At the HSE06 level, F6 Fr2 Pt1 in Fm3̄m, #225 shows a theoretical smallest direct gap of 5.087 eV and a median energy of the optical transitions of 13.82 eV.

At the HSE06+D3 level, C₈H₁₄O₆S₂ in P1̄, #2 shows a theoretical smallest direct gap of 6.191 eV.

According to HSE06, Cs1 Cu1 Se1 in P6₃/mmc, #194 has a theoretical smallest direct gap of 1.401 eV.

At the MN15 level, ordered WS₁.₅Se₀.₅ in P3m1, #156 shows a theoretical smallest direct gap of 3.165 eV.

According to r2SCAN, copper indium ditelluride (CuInTe₂) in I4̄2d, #122 (-0.75% strain applied along the [001] axis) has a theoretical smallest direct gap of 0.441 eV. When unstrained CuInTe2 (I-42d) is measured, the band gap is 0.98 eV.

According to LDA, C₅H₁₂Se₄ in I4̄, #82 has a theoretical smallest direct gap of 3.265 eV.

At the optB88-vdW level, SnSiO4 in Cc (+3% shear strain between [001] and [010]) shows a theoretical smallest direct gap of 3.394 eV.

According to r2SCAN, Zn3CdSe4 in Cm has a theoretical smallest direct gap of 1.549 eV. Measurements on Zn3CdSe4 (alloy, F-43m) find a band gap of 2.46 eV (film, 15 K, photoluminescence).

At the HSE06 level, TlNa2Bi in Pmmn shows a theoretical smallest direct gap of 0.652 eV.

At the PBEsol level, Na1 Se4 Ti1 in P2₁/c, #14 (+3% (010) biaxial strain, out-of-plane dimension fixed) shows a theoretical smallest direct gap of 0.975 eV.

At the HSE06 level, carbon disulphide (CS₂) in P4₂/mnm, #136 (P = 3 GPa) shows a theoretical smallest direct gap of 3.210 eV.

At the GLLB-SC level, S12 W1 Y6 in R3̄, #148 (-2.4% isotropic strain within the (0001) plane) shows a theoretical smallest direct gap of 1.425 eV.